DFT results

According to HSE06@PBE, ordered In0.5Ga0.5S0.5Se0.5 (R3m, no. 160) has a calculated smallest valence-to-conduction band gap at the same k-point of 1.321 eV.

At the AM05 level, a (11-20)-oriented SrMgSeTe surface (R3m, no. 160) (8.7 Å thick layer) shows an ionization potential (IP) of 4.36 eV.

At the DFT (PBE) level, a (010) film of NbWSi4 (~12 Å thick ({001} of the parent tetragonal lattice), outermost Si replaced by As) shows a mean NN distance of 2.627 Å, a separation of the outermost nuclei along the surface normal of 10.93 Å and a substituent–host NN distance in the slab of 2.650 Å.

At the DFT (PBE) level, TaWS3Te (P3m1, no. 156) (remark: doubtful) shows a D(E) averaged from about 0.4 eV below to about 0.4 eV above E_F of 0.384 states/eV per atom.

At the AM05 level, TiTa2NbO8 (C2/m, no. 12) shows a calculated band gap E_g of 0.00 eV.

At the r2SCAN+rVV10 level, a sheet of 3R-MoSSe (N = 2 layers) (remark: doubtful) shows an ionization potential (IP) of 4.74 eV.

According to DFT (PBEsol), a neutral Ta-on-Mo antisite in TaMo3 (R-3m, no. 166) (32-atom supercell, Ta-rich conditions) has an E_f of -0.32 eV.

According to MACE-MPA-0 (machine-learned potential), ordered MgHfZr0.5Ti0.5O5 (Cm, no. 8) has a formation energy of -3.35 eV atom⁻¹.

At the rev-vdW-DF2 level, Ta2PdS6 (C2/m) shows a formation energy of -0.99 eV atom⁻¹.

At the DFT (PBEsol) level, a neutral N interstitial in Nb2CN (P-3m1) (36-atom cell) shows a max. displacement of host atoms of 0.600 Å.

At the r2SCAN meta-GGA level, a neutral Cu-on-Se antisite (next to 1 Cu and 3 In) in CuIn5Se8 (F-43m) (28-atom cell, from the pure elements) shows an E_f of 3.32 eV.

According to PET-OMat-S (machine-learned potential), a Sb-for-Ge substitution in GeCS4 (I-4, no. 82) (1 in every 5 substituted) has a substitution energy of 1.21 eV.

At the DFT (PBE) level, a Eu-for-Ga substitution in zinc-blende GaN (F-43m, no. 216) (1 in every 16 substituted) shows a calculated largest energy gap near the Fermi level of 1.089 eV and a calculated energy separation between the highest filled and lowest empty states of 0.033 eV. Measurements on undoped GaN (zincblende, F-43m) find a band gap of 3.3 eV (0 K).

According to DFT-LDA, ordered Hf0.5Zr0.5Mo2 (F-43m, no. 216) has a D(E) averaged from about 0.4 eV below to about 0.4 eV above E_F of 0.604 states/eV per atom.

At the DFT (PBEsol) level, a (11-20)-oriented ordered Cs0.5K0.5Br surface (P-3m1, no. 164) (7.1 Å thick layer) shows a specific surface energy of 0.19 J/m².

According to r2SCAN meta-GGA, a Ta-for-Hf substitution in hexagonal Laves phase HfAl2 (1 in every 12 substituted) has a substitution energy of 0.74 eV.

According to DFT (PBEsol), a (11-20)-oriented ScInO3 surface (R3c, no. 161) (10.8 Å thick layer) has a specific surface energy of 1.44 J/m².

According to DFT (PBE), the (110) surface of TiTaC (Imma) (8.7 Å film) (remark: doubtful: it includes the strain energy of another functional's geometry) has a specific surface energy of 2.15 J/m².

According to rev-vdW-DF2, VSnSe4 (P2/m, no. 10) has a magnetic moment of 0.10 μB per atom.

At the r2SCAN meta-GGA level, ZrTi3O8 (Pm) shows a calculated largest energy gap near the Fermi level of 3.375 eV and a calculated energy separation between the highest filled and lowest empty states of 3.375 eV.

At the DFT (PBEsol) level, Ga substituting for Si in SrAlSi (P-6m2) (1 in 8) shows a D(E) averaged from about 0.4 eV below to about 0.4 eV above E_F of 0.389 states/eV per atom.

At the DFT (PBE) level, a Ti-for-Y substitution in LiYS2 (R-3m, no. 166) (x_Ti = 25%) shows a total spin moment per cell of 1 Bohr magnetons and a largest local magnetic moment (spin contribution) of 0.756 Bohr magnetons.

According to PBE+D3(BJ), InTe (P6_3/mmc, no. 194) has an average volume per atom of 35.4 Å³ per atom. In the lab, InTe (Fm-3m) shows a volume of 29.22 Å³/atom (diffraction).

According to PBEsol+U, ordered SrHf0.25Ti0.25Zr0.5O3 (P4/m, no. 83) (remark: doubtful) has a m_h* (harmonic average over directions) of 2.005 m0.

According to SCAN, SnPtS4 (Imma) has an electron band mass of 0.45 m0.

According to DFT (PBE), Ti2CoNiSi2 (Pmn2_1, no. 31) has a formation energy of -0.82 eV atom⁻¹.

According to DFT (PBE), a (1 0 0)-oriented tetragonal HfO2 surface (8.9 Å thick layer) (remark: doubtful: it includes the strain energy of another functional's geometry) has a specific surface energy of 1.43 J/m².

At the DFT-LDA level, ordered VW0.5Mo0.5S4 (Pmm2, no. 25) (remark: doubtful: the average over energy may be far from the value at the Fermi level itself, and can even change the other way) shows a D(E) averaged from about 0.4 eV below to about 0.4 eV above E_F of 0.461 states/eV per atom.

According to DFT (PBE), the (10-10) surface of C14 Laves phase KAu2 (P63/mmc) (5.0 Å film) has a workfunction of 3.23 eV.

At the DFT (PBEsol) level, a (1 1 0)-oriented BaSrBiCl surface (P4/mmm, no. 123) (13.2 Å thick layer) shows an electron affinity of 3.00 eV.

At the r2SCAN meta-GGA level, SnCSi10 (Cm) shows a formation energy of 0.21 eV atom⁻¹.

According to PBE+D3(BJ), a Se-for-Br substitution in LiH2OBr (Cmcm, no. 63) (1 in every 8 substituted) has a total spin moment per cell of 1 Bohr magnetons and a largest local magnetic moment (spin contribution) of 0.457 Bohr magnetons.